DFT results

Crystal, Symmetry, Theory, Result, measured
X2-Y2SiO5, C2/c, HSE06 hybrid DFT, computed bandgap 6.48 eV, optical gap = 6.69 eV (8 K)
Tl₂TeO₃, P3̄, HSE06 hybrid DFT, computed bandgap 2.74 eV, -
ZrWC₂, P6₃/mmc, r2SCAN meta-GGA, incompressibility 311 GPa, -
layered α-LiAlO₂, -, r2SCAN meta-GGA, ΔHf -2.98 eV/atom, "LiAlO2 (P41212): formation enthalpy = -1190 kJ/mol, or -3.08 eV/atom (298 K, Kubaschewski's thermochemical tables)"